Computed values

TiV2 (P6/mmm) | r2SCAN | E_hull (compound itself excluded from the hull) 155 meV per atom
Nb5Si3 (I4/mcm) | r2SCAN | density ρ 7.07 g/cm^3 | E_hull (compound itself excluded from the hull) -61 meV per atom | cohesive energy Ec 6.51 eV/atom | density of states at the Fermi energy 0.37 per eV per atom; vs experimental value: density 7.16 g/cm³
Ca3La(CN2)2F5 (Cm) | HSE06 | mean atomic volume 13 Å3/atom
In2O6SnZn (R3) | r2SCAN+rVV10 | magnetic moment 0.0 μB per atom
FeSc2Tc3 (P63/mmc) | r2SCAN+DMFT at 600 K with a fixed double counting | DMFT magnetic-ion character of the band-edge states (lesser of the two edge values, 0 if there is no gap or a broad band defines it) 0.00 %
As3Ni2Ti4 (Amm2), j: 0.0, double counting: fixed, bands: pbesol, kelvin: 600 | PBEsol+DMFT at 600 K with J = 0 eV and a fixed double counting | DMFT magnetic-ion character of the band-edge states (lesser of the two edge values, 0 if there is no gap or a broad band defines it) 0.00 %
GeTi (Pnma) | r2SCAN | mean atomic volume 16 Å3/atom
Ga2O6Sr3 (I4/mmm) | r2SCAN, harmonic | min. optical phonon freq. at Γ (DFT-r2SCAN, neg. if imag.) 86 cm⁻¹ | r2SCAN wavenumber of the highest optical mode at Γ excluding the non-analytical term 651 cm⁻¹ | lowest cell-doubling phonon frequency (r2SCAN, negative if imaginary) 52 cm⁻¹ | frequency of the most unstable phonon mode from r2SCAN (negative, or 0 if all modes are stable) 0 cm⁻¹ | maximum phonon energy ħω_max (r²SCAN) 696 cm⁻¹ | average phonon frequency (r2SCAN) 290 cm⁻¹
OSc2Se2 (C2/m) | r2SCAN | G-modulus 37 GPa | Young's modulus 95 GPa
chalcopyrite CdGeP2 | r2SCAN | mean atomic volume 22 Å3/atom; vs experimental value: volume 22.15 Å³/atom (diffraction)
KO6SbW (110) surface (Ima2) | r2SCAN (remark: may be polar) | γ_surf 1.1 J/m²
zircon-type O4SiZr, substrate: sapphire(0001) | r2SCAN | misfit strain for the best simple match to sapphire(0001) 14.4 % | minimum coincidence cell area A_min on sapphire(0001) for strain up to 2% 157 Å²
BaGe2Mn2 (104) surface (I4/mmm) | r2SCAN | γ_surf 0.9 J/m²
CuF6Sr2 (Cmce) | r2SCAN+DMFT at 600 K | DMFT magnetic-ion character of the band-edge states (lesser of the two edge values, 0 if there is no gap or a broad band defines it) 67 %
tetragonal zircon BiO4V (101) surface | r2SCAN | γ_surf 0.5 J/m²
B2LuO6Sc (R-3) | r2SCAN | ΔEf -3.3 eV/atom
Co3Mn5 (221) surface (Cmmm) | r2SCAN | workfunction 4.6 eV
CaMgO2 (Pmmn) | r2SCAN | ΔEf -3.0 eV/atom
CaAg2O4 (I41/a), (211) surface | r2SCAN | γ_surf 1.2 J/m²
CoGa2 (P4/mmm) | the RPA on formation and cohesion (on r2SCAN's orbitals) (remark: from ferromagnetic hcp Co) | E_f (RPA) -0.256 eV/atom
C2GaNb3 (P63/mmc) | r2SCAN | ΔEf -0.6 eV/atom
N5Ti8 (01-12) surface (R-3m) | r2SCAN | γ_surf 1.8 J/m²
AlCo2Y2 (Immm), spin polarisation off | r2SCAN | G-modulus 30.7 GPa | Young's modulus 83.5 GPa
Fe2NiO4 (P4122) | derived from the RPA on the spins' coupling (on r2SCAN+U's orbitals) | unsigned energy separation between parallel spin alignment and the most energetically favourable other spin arrangement (RPA) 205 meV per magnetic atom
Cr3NbS8 (R-3m) | r2SCAN | B0 51 GPa
ordered Mg0.5Cd0.5 (111) surface (Pmma) | r2SCAN | γ_surf 0.7 J/m²
O4Ti2V (Fdd2), double counting: following, kelvin: 600 | r2SCAN+DMFT at 600 K | DMFT magnetic-ion character of the band-edge states (lesser of the two edge values, 0 if there is no gap or a broad band defines it) 0.00 %
Ga6Ti (001) surface (I4/mmm) | r2SCAN | γ_surf 0.3 J/m²
CFKO3Rb2 (C2), element: F | PBEsol | d⟨σ_iso(¹⁹F)⟩/d(ΔV/V) 3.98 ppm per % | largest NMR shielding tensor span among fluorine-19 sites 27 ppm
NiO4Te (P21/c) | r2SCAN+U | maximum local magnetic moment 1.71 Bohr magnetons | magnetic polarization J 0.00 T | FM stabilisation energy against the most favourable competing order -16 meV per magnetic atom
FeMn3Si4 (10-11) surface (R3) | r2SCAN | γ_surf 1.8 J/m²
GaTi2Zn (P4/mmm) | r2SCAN | density ρ 6.17 g/cm^3 | E_hull (compound itself excluded from the hull) 11 meV per atom | cohesive energy Ec 3.84 eV/atom | density of states at the Fermi energy 0.29 per eV per atom